First-principles data

compound & symmetry & system & functional & remark & result & lab value \\
\hline
Sc₄In₂O & #139 & - & r2SCAN+D3(BJ) & - & DOS within ~0.4 eV of EF 0.539 states/eV per atom & - \\
HfTaN & #129 & - & DFT-PBEsol & - & DOS within ~0.4 eV of EF 0.451 states/eV per atom & - \\
manganese ditelluride (MnTe₂) & #205 & - & DFT-PBEsol & - & DOS within ~0.4 eV of EF 0.868 states/eV per atom; spin polarisation near the Fermi level -77.91 %; highest spin moment of any atom 1.179 μ_B & ordered moment = 4.28 μB (for Mn, at 4 K) \\
Mo₃Re₂S₁₀ & #8 & neutral vacant Mo site (VMo) (site 1 of 3), 30-atom host supercell & rev-vdW-DF2 & doubtful: the average over energy may be far from the value at the Fermi level itself, and can even change the other way & DOS within ~0.4 eV of EF 0.288 states/eV per atom & - \\
γ-titanium monoaluminide & #123 & Ti-site Rh (RhTi), 1-in-16 replacement & DFT-PBEsol & - & DOS within ~0.4 eV of EF 0.884 states/eV per atom & - \\
ordered Hf₀.₅Zr₁.₅SnN & #156 & Zr-site Na (NaZr) (site 1 of 3), 1-in-12 replacement & MS0 & - & DOS within ~0.4 eV of EF 0.427 states/eV per atom & - \\
TaW₂MoS₈ & #8 & S-site As (AsS) (site 1 of 8), 1-in-32 replacement & DFT (LDA) & - & DOS within ~0.4 eV of EF 0.358 states/eV per atom & - \\
Pd₂Au₃In & #70 & neutral Au self-interstitial (Auᵢ), 36-atom host supercell & GAM & - & DOS within ~0.4 eV of EF 0.330 states/eV per atom & - \\
ZrNi₂Si₂ & #139 & - & optB86b-vdW & - & DOS within ~0.4 eV of EF 0.602 states/eV per atom & - \\
ordered LaAs₀.₈Sb₀.₂ & #71 & neutral vacant Sb site (VSb), 50-atom host supercell & DFT-HSE06 & - & DOS within ~0.4 eV of EF 0.173 states/eV per atom & - \\
L10 CoPt & #123 & Pt-site Ir (IrPt), 12.5% Ir substitution & TM & - & DOS within ~0.4 eV of EF 1.065 states/eV per atom; spin polarisation near the Fermi level -43.28 %; total spin magnetic moment of the cell 18.28 μ_B; highest spin moment of any atom 1.918 μ_B & - \\
W₅CrN₆ & #156 & - & DFT (LDA) & - & DOS within ~0.4 eV of EF 0.641 states/eV per atom; spin polarisation near the Fermi level 5.13 %; highest spin moment of any atom 1.645 μ_B & - \\
1T-titanium(IV) selenide & - & - & r2SCAN+rVV10 & - & DOS within ~0.4 eV of EF 0.295 states/eV per atom & - \\
Ba3Cu3Si2 & R-3m & neutral H interstitial, 32-atom cell & DFT-PBEsol & - & DOS within ~0.4 eV of EF 0.383 states/eV per atom & - \\
Si3C4 & Imm2 & N substituting for C (site 6 of 8), 12.5% N & DFT-PBEsol & - & DOS within ~0.4 eV of EF 0.060 states/eV per atom & - \\
UFe₂P₂ & #139 & - & DFT-r2SCAN & doubtful & DOS within ~0.4 eV of EF 0.668 states/eV per atom; spin polarisation near the Fermi level -42.30 %; highest spin moment of any atom 2.144 μ_B & - \\
Ba₂Pd₄CuSn₃ & #115 & - & GAM & - & DOS within ~0.4 eV of EF 0.590 states/eV per atom & - \\
AuSn₃ & #5 & - & DFT-PBEsol & - & DOS within ~0.4 eV of EF 0.446 states/eV per atom & - \\
MgSc₂ZrO & #10 & O-site F (FO), 1-in-6 replacement & DFT-HSE06 & - & DOS within ~0.4 eV of EF 0.517 states/eV per atom & - \\
tungsten digermanide (WGe₂) & #139 & W-site Re (ReW), 1-in-9 replacement & mBEEF & - & DOS within ~0.4 eV of EF 0.240 states/eV per atom & - \\
Sc₈P₃Te₃S & #166 & neutral Te-on-Sc antisite defect (TeSc) (5-fold site), 30-atom host supercell & DFT-r2SCAN & - & DOS within ~0.4 eV of EF 0.425 states/eV per atom & - \\
ScAuGa & #187 & - & mBEEF & - & DOS within ~0.4 eV of EF 0.462 states/eV per atom & - \\
VCuZn₆ & #123 & neutral vacant vanadium site (Va_V), 32-atom host supercell & DFT-r2SCAN & doubtful & DOS within ~0.4 eV of EF 0.314 states/eV per atom; spin polarisation near the Fermi level 15.91 %; total spin magnetic moment of the cell 1.503 μ_B; highest spin moment of any atom 1.714 μ_B & - \\
HfZr₂Au₂NiAl₃ & #38 & - & DFT-HSE06 & - & DOS within ~0.4 eV of EF 0.309 states/eV per atom & - \\